Crystal	Symmetry	System	Method	Remark	Result	experiment
AgCuAl₃	No. 8	ε_[100] = +1.6%, uniaxial	EAM (force field)	doubtful: it relaxed to a cell whose proportions differ from the given one's by over 8%	average volume per atom 15.9 A^3/atom	-
ordered LiTa₀.₅Nb₀.₅O₃	No. 146	+4.5% equibiaxial strain in (0001)	mBJ	-	theoretical E_g (direct) 4.731 eV	-
Ti2CdPb	Pmmm	-	PBEsol	-	density of states N(E) averaged over approximately E_F ± 0.4 eV 0.927 states/eV per atom	-
B27 TiSi	-	under an applied pressure of 2 GPa	PBE	-	cell parameter a 6.494 Å; cell parameter along the b axis 3.634 Å; c 4.986 Å; ρ 4.287 g/cm^3; ⟨d_NN⟩ 2.477 Å; shortest bond length from Si to its first coordination sphere 2.396 Å	TiSi (Pnma): a = 6.55, b = 3.64, c = 4.99 Å (published cell of synthetic TiSi, on the paper's own axes); TiSi (Pnma) at ambient pressure: density = 4.21 g/cm³ (X-ray)
CsCl-type KBr	-	-	LDA	-	total (electronic + ionic) dielectric constant 7.3	KBr (Fm-3m): static permittivity = 4.78 (298 K, at 2 MHz)
Pb₂CaMoO₆	No. 225	-	PBEsol	-	E_form -1.89 eV atom⁻¹	-
Ta2PbS6	C2/m	-	PBE+D3(BJ)	-	average volume per atom 19.8 A^3/atom	-
CoAl	No. 198	-	WC	-	magnetic moment 0.00 Bohr magnetons per atom	-
ordered MgS₀.₂₅Se₀.₂₅Te₀.₅	No. 8	-	HSE06@PBE	-	theoretical energy gap 2.68 eV	-
HfSnSe2Te2	P2/m	-	rVV10	-	ρ 6.420 g/cm^3; ⟨d_NN⟩ 2.826 Å; cell parameter a 6.977 Å; cell parameter along the b axis 3.884 Å; c 7.223 Å; cell angle beta (conventional cell) 110.2 deg	-
MnFe₂Co₂Ni₇	No. 38	(001) plane strained biaxially by -3.6%, remaining dimensions unchanged	PBEsol	-	⟨d_NN⟩ 2.359 Å; shortest bond length from Fe to its first coordination sphere 2.363 Å; first-shell Fe bond distance (max.) 2.469 Å	-
ordered ScIn₀.₅Ga₀.₅O₃	No. 187	-	PBEsol	-	m_e* 0.39 m_e	-
B2 ScRu	Pm-3m	+1.5% biaxial strain in the (001) plane	PBEsol	-	density of states N(E) averaged over approximately E_F ± 0.2 eV 0.946 states/eV per atom; average Fermi velocity 5.027 10⁵ m/s; E_strained − E_unstrained 6.135 meV per atom; mean in-plane normal stress in the tension-positive convention 4.208 GPa	-
SnGe3	P3m1	+1.6% biaxial strain in the (0001) plane, other dimensions held	PBEsol	-	density of states N(E) averaged over approximately E_F ± 0.2 eV 0.089 states/eV per atom; E_strained − E_unstrained 5.589 meV per atom; mean in-plane normal stress in the tension-positive convention 2.211 GPa	-
ordered W₀.₅Mo₀.₅SSe	No. 156	-	PBE+D3(BJ)	-	average volume per atom 18.5 A^3/atom	-
SiGe3O8	Immm	-	MS2	-	m_e* 0.27 m_e	-
D03 Fe3Ga	Fm-3m	-	PBE	-	magnetic moment 1.54 Bohr magnetons per atom	-
CdHgO2	P4/mmm	+2.4% biaxial strain in the (001) plane	PBE	-	average volume per atom 14.5 A^3/atom	unstrained CdHgO2 (C2/m): volume = 15.04 Å³/atom (diffraction)
SnSiO4	Cmmm	-	PBEsol	-	directionally averaged hole effective mass (harmonic mean) 1.338 m_e	-
ordered Cd₀.₅Hg₀.₅S₀.₅Te₀.₅	No. 156	ε_[0001] = -0.5%, uniaxial	Stillinger-Weber (force field)	without LO-TO splitting	highest Γ-point phonon frequency 329 cm-1	-
CsCl-type LiAu	-	+3% equibiaxial strain in (111)	PW91	-	average volume per atom 16.2 A^3/atom	-
Y2RhZn	P4/mmm	+1.5% biaxial strain in the (001) plane	MACE-MPA-0 (machine-learned potential)	without LO-TO splitting	highest Γ-point phonon frequency 154 cm-1	-
ordered In₀.₅Al₀.₂₅Ga₀.₂₅As	No. 6	ε_[100] = +1%, uniaxial	PBEsol	-	cell parameter a 7.237 Å; cell parameter along the b axis 4.127 Å; c 20.41 Å; ρ 5.115 g/cm^3; ⟨d_NN⟩ 2.501 Å; shortest bond length from Al to its first coordination sphere 2.456 Å	-
BiTaS₂Se₂	No. 8	-	PBE	-	density of states N(E) averaged over approximately E_F ± 0.2 eV 0.270 states/eV per atom	-